First-principles data

Within PET-OMat-S (machine-learned potential), cubic ordered Al0.75In0.25N (Pm-3m) (-2% uniaxial strain parallel to [110]) is found to have a ΔE vs. the undeformed cell of 5.124 meV per atom and a uniaxial tensile stress (negative in compression) of -8.595 GPa.
Within DFT (PBEsol), AlNi2Cu2 (R-3m) is found to have a DOS near EF (about ±0.2 eV) of 0.642 states/eV per atom.
An atomically thin sheet of GeSb2SeTe3 was studied in PBE0@PBE (remark: doubtful: the step to a band edge, which was taken from another method's bands, may not hold here), where its calculated electronic band gap equals 1.61 eV.
Within DFT (PBE), trigonal divanadium nitride (P-3m1) (constrained to the Ta2N lattice) (remark: without LO-TO splitting) is found to have a highest Γ-point phonon frequency of 470 cm⁻¹.
orthorhombic Ga2B2N3As (Pmm2) (at 1 GPa) was studied in r²SCAN+rVV10, where its mh* (harmonic average over directions) equals 1.262 m_e.
Within DFT (PBE), Zn3HgSTe3 (Pmm2) (remark: doubtful: it includes the strain energy of another functional's geometry) is found to have a formation energy of -0.41 eV atom⁻¹.
rock-salt chromium nitride (Fm-3m) was studied in DFT (PBE) (remark: not the ground state), where its elastic stiffness constant C12 equals 113.5 GPa, its elastic stiffness constant C44 equals 88.09 GPa, its largest atomic spin magnetic moment equals 2.138 μB, its Voigt-Reuss-Hill Poisson ratio ν_VRH equals 0.280, its longitudinal sound speed in the polycrystalline material equals 7.371 km s⁻¹ and its speed of sound (shear waves, polycrystal) equals 4.073 km s⁻¹. Experimentally, it has an ordered moment of 2.4 μB (for Cr, in the orthorhombic phase below the Néel point, by neutron diffraction). Experimentally, CrN (Fm-3m) has a Poisson's ratio of 0.22 (film).
Within MACE-MPA-0+D3(BJ) (machine-learned potential), monoclinic In7N2P3As2 (Cm) (biaxially strained by -0.5% in the (010) plane) is found to have a ΔE vs. the undeformed cell of 0.463 meV per atom and an average of the two in-plane principal stresses (tension taken as positive) of -0.643 GPa.
Within RPBE, Al3SbAs2 (P3m1) is found to have a calculated electronic band gap of 0.74 eV.
tetragonal Tl2CsScF6 (I4/m) (at 2 GPa) was studied in SevenNet-0 (machine-learned potential), where its mean atomic volume equals 20.3 Å3/atom.
Within revPBE, tetragonal ordered PtIn1.5Ga0.5 (P-4m2) (at 1.5 GPa) is found to have a DOS near EF (about ±0.2 eV) of 0.415 states/eV per atom.
tetragonal TiMoRu3Co3 (P4mm) (at 4 GPa) was studied in DFT (PBEsol), where its mean atomic volume equals 12.3 Å3/atom.
Within DFT (PBEsol), rhombohedral La3Ir8Ag (R3m) ((0001) in-plane biaxial strain of +1.5%, no out-of-plane cell relaxation) is found to have a DOS near EF (about ±0.4 eV) of 0.784 states/eV per atom, a ΔE vs. the undeformed cell of 11.38 meV per atom and an average of the two in-plane principal stresses (tension taken as positive) of 6.466 GPa.
Within optB88-vdW, monoclinic CdSn2GeO4 (Cm) (at 4.5 GPa) is found to have a mean atomic volume of 15.5 Å3/atom.
ε-tantalum nitride (P-62m) was studied in vdW-DF-cx, where its formation energy equals -1.62 eV atom⁻¹. Measurements on TaN (B35 type, P6/mmm) find a formation enthalpy of -59 kcal/mol (298 K).
Within DFT-LDA, trigonal molybdenum monocarbide (P3m1) ((0001) in-plane biaxial strain of +3%, no out-of-plane cell relaxation) is found to have a mean distance to the closest neighbouring atom of 2.064 Å, a distance from carbon to the closest atom in its first coordination shell of 2.029 Å and a first-shell C bond distance (max.) of 2.205 Å.